With DFT (PBE), we obtain for Ir2Si in P63/mmc a ΔE<sub>f</sub> of -0.3 eV per atom.
Calculations on Fe<sub>4</sub>Ni<sub>8</sub>As<sub>5</sub> in C2/m, no. 12 with DFT (PBE) yield a ΔE<sub>f</sub> of -0.1 eV per atom.
Calculations on GaSi<sub>2</sub>VO<sub>8</sub> in I-4m2, no. 119 with DFT-LDA yield a ΔE<sub>f</sub> of -2.5 eV per atom.
With DFT (PBE), we obtain for TiZrC<sub>2</sub> in P4/mmm, no. 123 a ΔE<sub>f</sub> of -0.8 eV per atom.
With r²SCAN+D3(BJ), we obtain for PbSi<sub>3</sub>C<sub>4</sub> in Pmm2, no. 25 a ΔE<sub>f</sub> of 0.2 eV per atom.
In experiments on Si3N4 (Fd-3m), the formation enthalpy is -1.149 eV/atom (powder, oxide melt drop solution calorimetry). Calculations on γ-Si3N4 in Fd-3m with rSCAN (remark: doubtful: it includes the strain energy of another functional's geometry) yield a ΔE<sub>f</sub> of -1.2 eV per atom.
With PET-OMat-S (machine-learned potential), we obtain for PdCuNiSn in F-43m a ΔE<sub>f</sub> of -0.1 eV per atom.
Calculations on orthorhombic SrSnO<sub>3</sub> in Pnma, no. 62 with r²SCAN+D3(BJ) (remark: doubtful: it includes the strain energy of another functional's geometry) yield a ΔE<sub>f</sub> of -2.6 eV per atom.
With DFT-LDA, we obtain for W3TaSi8 in P2/m (remark: doubtful: it includes the strain energy of another functional's geometry) a ΔE<sub>f</sub> of -0.5 eV per atom.
With DFT (PBEsol), we obtain for Hg2SeTe in P4/mmm a ΔE<sub>f</sub> of -0.1 eV per atom.
Calculations on Dy<sub>2</sub>Co<sub>3</sub>Ga<sub>7</sub>Ge<sub>2</sub> in Cmcm, no. 63 with DFT (PBE) yield a ΔE<sub>f</sub> of -0.5 eV per atom.
With DFT (r2SCAN), we obtain for Sr<sub>2</sub>Ti<sub>2</sub>Sb<sub>2</sub>OF<sub>2</sub> in I4/mmm, no. 139 a ΔE<sub>f</sub> of -2.5 eV per atom.
Calculations on Ru<sub>4</sub>GeSi<sub>3</sub> in R3, no. 146 with DFT (PBE) yield a ΔE<sub>f</sub> of -0.5 eV per atom.
With DFT (PBE), we obtain for LaYAl2O6 in P4/mmm a ΔE<sub>f</sub> of -3.2 eV per atom.
In experiments on GeS (orthorhombic, Pnma), the formation enthalpy is -69 kJ/mol. Calculations on GeS in F-43m, no. 216 with DFT-LDA yield a ΔE<sub>f</sub> of 0.0 eV per atom.
With PET-OMat-S (machine-learned potential), we obtain for CdTiCl<sub>6</sub> in R-3m, no. 166 (remark: doubtful: it includes the strain energy of another functional's geometry) a ΔE<sub>f</sub> of -1.5 eV per atom.